Computed values

formula & space group & system & functional & result & experimental value \\
\hline
BaPa2TiN5 & #71 & pH: 7 & a Pourbaix diagram (r2SCAN, with tabulated energies of ions and oxides) & Pourbaix decomposition energy at pH 7 and 1.23 V 3.67 eV per atom; fraction of non-O, non-H atoms dissolved or released as gas at pH 7 and 1.23 V 67 %; volume ratio of oxygen-containing solid products to the parent phase at pH 7 and 1.23 V 1.1 & - \\
LaCeOs4B4 & #22 & - & DFT-PBE & magnetization M 0.00 μ_B/atom & - \\
Cs4Rb3Ni2F11 & #139 & - & r2SCAN+U & site magnetic moment (max.) 1.73 μ_B; magnetization 0.00 T; FM stabilisation energy against the most favourable competing order -49 meV per magnetic atom & - \\
Bi2S3 & #11 & - & DFT-r2SCAN & average volume per atom 26.7 Å³/atom & Bi2S3 (Pnma): volume = 25.36 Å³/atom (diffraction) \\
GdBi2O4F & #123 & - & DFT-r2SCAN & density 8.69 g/cm^3; energy of cohesion 4.91 eV per atom & - \\
LaV2OF5 & #123 & - & r2SCAN+U & average volume per atom 13.3 Å³/atom & - \\
perovskite CaHfO3 & - & - & DFT-r2SCAN & density 6.98 g/cm^3; energy relative to the most stable decomposition products -38 meV/atom; energy of cohesion 7.05 eV per atom & - \\
TlNO3 & #62 & - & DFT-HSE06 & calculated minimum direct energy gap 4.59 eV & - \\